cubic BiY (No. 221), on the lattice of ScBi by rMS-RPBEl → theoretical energy band gap 0.00 eV; vs measured: unstrained BiY (Fm-3m): band gap 0 eV (metallic, no gap)
monoclinic Mn3AsCl2Br (No. 6) by DFT-PBEsol → theoretical energy band gap 0.00 eV
WNbO4 (I41md) by DFT-r2SCAN → theoretical energy band gap 0.00 eV
CsBi4Te6 (C2/m), +2% biaxial strain in the (100) plane by WC → theoretical energy band gap 0.43 eV; vs measured: unstrained CsBi4Te6 (C2/m): band gap 0.1 eV (powder, 295 K, infrared diffuse reflectance)
LiHf2Cl6 (P-31m) by DFT-PBEsol → theoretical energy band gap 0.00 eV
trigonal CV2 (No. 164), +1.2% uniaxial strain along [0001] by rMS-RPBEl → theoretical energy band gap 0.00 eV; vs measured: unstrained VC0.5 (alloy, orthorhombic, Pbcn): band gap 0 eV (a metal, no gap)
K3AlF6 (I4/m) by GW (G0W0 from HSE06) → theoretical energy band gap 11.20 eV
orthorhombic CaAg2SiS4 (No. 31) by DFT-HSE06 → theoretical energy band gap 3.01 eV
CsYbF3 (Pm-3m) by DSH (remark: 4f levels left out) → theoretical energy band gap 12.69 eV
monoclinic RuLu2LiO6 (No. 12), on the lattice of LiLa2RuO6 by DFT-PBEsol → theoretical energy band gap 0.00 eV
tetragonal Pt4CaSrSb4 (No. 99), +1.5% biaxial strain in the (001) plane by rSCAN → theoretical energy band gap 0.00 eV
Cs2NaScCl6 double perovskite (Fm-3m), +1% biaxial strain in the (001) plane by DFT-r2SCAN → theoretical energy band gap 4.37 eV
monoclinic Al5Ni3Pt2 (No. 12), -1.5% biaxial strain in the (001) plane by r2SCAN+SOC → theoretical energy band gap 0.00 eV
Pb4SSe3 (Cmmm) by M06-SX → theoretical energy band gap 0.91 eV
Ta2GaC (R-3m) by vdW-DF3-opt1 → theoretical energy band gap 0.00 eV
trigonal Fe2MgSr3O9 (No. 164), -4.5% biaxial strain in the (0001) plane, other dimensions held by DFT-r2SCAN → theoretical energy band gap 0.79 eV
InBi (P4/nmm), +0.8% biaxial strain in the (110) plane by DFT-HSE06 → theoretical energy band gap 0.00 eV
t-HfO2 by DFT-HSE06 → theoretical energy band gap 6.36 eV; vs measured: HfO2 (monoclinic, P21/c): band gap 5.8 eV
La2Pt2Pd4B (I4/mmm), +2% biaxial strain in the (001) plane, other dimensions held by DFT-r2SCAN → theoretical energy band gap 0.00 eV
orthorhombic Ga2Al2ScN5 (No. 44), Imm2 order with 40% unlike pairs by DFT-HSE06 → theoretical energy band gap 3.86 eV
CaCu2SiSe3Te (Cm), Cm order with 54% unlike pairs by DFT-PBEsol → theoretical energy band gap 1.17 eV
Ti (P6/mmm), +3.6% shear strain between [11-20] and [1-100] by HSEsol → theoretical energy band gap 0.00 eV; vs measured: unstrained Ti (P63/mmc): band gap 0 eV (a metal, no gap)
In8Pb3 (C2/m) by DFT-PBEsol → theoretical energy band gap 0.00 eV
hexagonal SnInCu6 (No. 187) by HISS → theoretical energy band gap 0.00 eV
wurtzite-derived Mg2PN3, +2.4% uniaxial strain along [010] by DFT-PBEsol → theoretical energy band gap 3.48 eV; vs measured: unstrained Mg2PN3 (Cmc21): band gap 5.3 eV (powder, N K-edge X-ray emission and absorption spectroscopy)
tetragonal Pd8W (No. 139), +3.6% shear strain between [100] and [001] by DFT-PBEsol → theoretical energy band gap 0.00 eV
Pt2Zn4InSi (P-6m2) by DFT-r2SCAN → theoretical energy band gap 0.00 eV
tetragonal NiAg2SiTe4 (No. 121) by r2SCAN-L → theoretical energy band gap 0.00 eV
FeCoPd4Ni10 (C2/m) by DFT-PBEsol → theoretical energy band gap 0.00 eV
NbW2Mo8 (C2/m), -2.4% biaxial strain in the (010) plane, other dimensions held by TM → theoretical energy band gap 0.00 eV
Y2TaMoCSi2 (Cm), on the lattice of Y2CrMoCSi2 by DFT-PBEsol → theoretical energy band gap 0.00 eV
rhombohedral GeI3 (No. 148) by HSE06+D3 → theoretical energy band gap 2.89 eV